First-principles data

| crystal | symmetry | case | theory | remark | result | measured |
|---|---|---|---|---|---|---|
| PdTe2Br6 | P-1, triclinic | - | MS-B86bl | - | calculated direct band gap 1.532 eV | - |
| iridium gold sulfide IrAuS4 | P2/m, monoclinic | under biaxial strain of +2.25% in the (001) plane | ωB97X | - | calculated direct band gap 6.112 eV | - |
| ScNbO4 | I41/a | - | HSE06 | - | calculated direct band gap 5.327 eV; energy per atom referenced to the P-4m2 structure -115.6 meV atom⁻¹ | ScNbO4 (monoclinic wolframite-type, P2/c): band gap 4.8 eV (powder, UV-vis diffuse reflectance) |
| copper niobium sulfide CuNbS3 | P21/m, monoclinic | - | HSE06+D3(BJ) | doubtful | calculated direct band gap 0.545 eV | - |
| barium bismuth indium oxide BaBi2In2O7 | R32, rhombohedral | - | HSE06 | - | calculated direct band gap 4.364 eV | - |
| SbSe2 | C2/m, monoclinic | under biaxial strain of +2% in the (001) plane | PBEsol+D3(BJ) | - | calculated direct band gap 0.414 eV | - |
| 2H-WSSe | - | - | rev-vdW-DF2 | - | calculated direct band gap 1.676 eV | WSSe (alloy, P63/mmc): optical gap 1.77 eV (1 layer, micro-photoluminescence peak) |
| RhTeCl | C2/m, monoclinic | - | HSE06 | - | calculated direct band gap 1.736 eV | band gap 0.7 eV (295 K, transmission EELS excitation onset) |
| ilmenite-type ZnSnO3 | R-3, rhombohedral | P = 10 GPa | QSGW | - | calculated direct band gap 5.029 eV | ZnSnO3 (R-3) at ambient pressure: optical gap 3.7 eV (at an unstated temperature, by optical absorption) |
| C4H20B4Cl2N2O6 | P-1, triclinic | P = 3 GPa | HISS+SOC | - | calculated direct band gap 6.067 eV | - |
| BaSiN2 | I-42d, tetragonal | - | r²SCAN | - | calculated direct band gap 2.901 eV | BaSiN2 (Cmce): band gap 4.1 eV (powder, diffuse reflectance) |
| C2H4N4 | P21/c, monoclinic | P = 1 GPa | HSE06+D3(BJ) | - | calculated direct band gap 6.313 eV; reciprocal of the direction-averaged inverse hole effective mass 5.596 m_e | - |
| ScPO4 | P6222, hexagonal | cell parameters taken from AlPO4 | evGW@r2SCAN | - | calculated direct band gap 8.765 eV | - |
| Mg2AsN3 | Cmc21 | - | HSE06 | - | calculated direct band gap 4.280 eV | - |
| ordered Cs2PbCl2I0.5Br1.5 | Amm2, orthorhombic | - | MGGAC | - | calculated direct band gap 3.120 eV | - |
| HfSn3Se8 | - | sheet | HSE06 | - | calculated direct band gap 1.333 eV | - |
| Sn3HfSSe7 | Cm, monoclinic | - | HISS | - | calculated direct band gap 1.199 eV | - |
| barium lead zirconium oxide BaPbZr2O6 | Amm2, orthorhombic | cell parameters taken from BaPbTi2O6 | PBEsol0 | - | calculated direct band gap 5.307 eV | - |
| wolframite-type GaTaO4 | P2/c, monoclinic | - | HSE06 | - | calculated direct band gap 5.317 eV; median energy of optical excitations 10.26 eV | - |
| cesium sodium ytterbium chloride Cs2NaYbCl6 | Fm-3m, cubic | under biaxial strain of +1.2% in the (001) plane | HSE06 | 4f levels left out | calculated direct band gap 6.710 eV; strain energy E_s 0.813 meV atom⁻¹; average in-plane normal stress (+ tensile, − compressive) 0.448 GPa | - |
| monoclinic AlNbO4 | C2/m | +0.75% uniaxial strain along [010] | r2SCAN+D3(BJ) | - | calculated direct band gap 4.254 eV | - |
| Hf3Se4Te2 | C2/m | - | HSE06+D3(BJ) | - | calculated direct band gap 0.798 eV | - |
| ordered Sc0.625Ga0.375N | Cmmm, orthorhombic | - | DSH | - | calculated direct band gap 1.998 eV | - |
| ordered Sn0.5Si0.5O2 | Cc, monoclinic | - | GGA-PBEsol | - | calculated direct band gap 3.206 eV | - |
| Rb2SiSb2 | Ibam | +1% biaxial strain in the (010) plane | HSE06 | - | calculated direct band gap 1.436 eV; strain energy E_s 1.082 meV atom⁻¹; average in-plane normal stress (+ tensile, − compressive) 0.430 GPa | - |
| C6H14N4O4S2 | P-1, triclinic | - | PBE0-1/3 | - | calculated direct band gap 5.155 eV | - |
| LiSeAsS | Cm, monoclinic | (100) plane strained biaxially by +1%, remaining dimensions unchanged | HSE06 | - | calculated direct band gap 0.998 eV; median energy of optical excitations 1.735 eV | - |
| Sr2TeSe2 | I4/mmm, tetragonal | P = 1 GPa | GGA-PBEsol | - | calculated direct band gap 1.538 eV | - |
| AlGaS2Se | Cmc21, orthorhombic | - | HSE06+D3(BJ) | - | calculated direct band gap 3.359 eV; median energy of optical excitations 7.139 eV | - |
| XeF2 | I4/mmm, tetragonal | - | HLE17 | - | calculated direct band gap 3.388 eV | - |
| ZnHg2Te3 | Cmc21 | on the lattice of CdHg2Te3 | HSE06 | - | calculated direct band gap 0.392 eV | - |
| C4H12Br6O4Ta2 | P-1, triclinic | P = 1.5 GPa | HSE06+D3(BJ) | - | calculated direct band gap 3.647 eV | - |